DFT results

With DFT (r2SCAN), we obtain for W2Mn3Co in R-3m (remark: doubtful: a missing or small moment may come from starting with too little spin, or none) a formation energy of 0.21 eV per atom.

Calculations on ordered Ti2Mo0.5W0.5Ni in P4/mmm, tetragonal with OFR2 yield a formation energy of -0.24 eV per atom.

Calculations on BeHg3Se3Te in Amm2, orthorhombic with hybrid DFT (HSE06) yield a formation energy of -0.31 eV per atom.

With hybrid DFT (HSE06), we obtain for Li3Cu3P2S8 in P1, triclinic a formation energy of -0.73 eV per atom.

Calculations on NiSe2 in Pa-3 with PET-OMat-S (machine-learned potential) (remark: doubtful: it includes the strain energy of another functional's geometry) yield a formation energy of -0.23 eV per atom. In experiments on it, the formation enthalpy is -108.9 kJ/mol (298 K, quoted from Gmelin's Handbook of Inorganic Chemistry).

Calculations on Ba2NiF6 in P-3m1 with WC (remark: doubtful: it includes the strain energy of another functional's geometry) yield a formation energy of -3.12 eV per atom.

With DFT (r2SCAN), we obtain for ordered Sr0.5Ca0.5Sn2O5 in P1, triclinic a formation energy of -2.20 eV per atom.

Calculations on Mn4FeRu3Ni4In4 in P-43m, cubic with BEEF-vdW (remark: doubtful: it includes the strain energy of another functional's geometry) yield a formation energy of 0.03 eV per atom.

With DFT (LDA), we obtain for MnCu4S5 in I-4 (remark: doubtful: it includes the strain energy of another functional's geometry) a formation energy of -0.31 eV per atom.

Calculations on Hf3Zr2TiCu6 in Cmm2, orthorhombic with hybrid DFT (HSE06) yield a formation energy of -0.12 eV per atom.

Calculations on ordered Ge0.5Sn0.5S0.5Te0.5 in P21/m, monoclinic with WC yield a formation energy of -0.35 eV per atom.

With HSE06+D3(BJ), we obtain for C7H7ClN2O in P-1, triclinic (remark: doubtful: it includes the strain energy of another functional's geometry) a formation energy of -0.25 eV per atom.

Calculations on TiVB6 in Cm with DFT (PBEsol) yield a formation energy of -0.57 eV per atom.

Calculations on HfZrTiS6 in Cm with rev-vdW-DF2 yield a formation energy of -1.62 eV per atom.

With optB88-vdW, we obtain for Hf2TaGe2 in P4/mbm (remark: doubtful: it includes the strain energy of another functional's geometry) a formation energy of -0.56 eV per atom.

Calculations on Ga3B3As4Bi2 in P3m1, trigonal with DFT (PBEsol) yield a formation energy of 0.28 eV per atom.

Calculations on TaCu2Al5 in I4/mmm, tetragonal with r²SCAN+rVV10 yield a formation energy of -0.21 eV per atom.

Calculations on Na2PbBr4 in C2/m, monoclinic with DFT (r2SCAN) yield a formation energy of -1.53 eV per atom.

With DFT (PBEsol), we obtain for Ta2IrO6 in P-3m1, trigonal a formation energy of -1.87 eV per atom.

Calculations on Pt3PdS8 in R-3m, rhombohedral with rev-vdW-DF2 yield a formation energy of -0.42 eV per atom.

With SCAN, we obtain for Sn4S3Te in Amm2 (remark: doubtful: it includes the strain energy of another functional's geometry) a formation energy of -0.31 eV per atom.

With MACE-MPA-0 (machine-learned potential), we obtain for Ni5Sn in Cmmm, orthorhombic a formation energy of -0.09 eV per atom.

Calculations on MgZnGa in P63/mmc with r²SCAN+SOC yield a formation energy of -0.11 eV per atom.

Calculations on quaternary Heusler MnRhCoSn with MACE-MPA-0 (machine-learned potential) yield a formation energy of -0.25 eV per atom.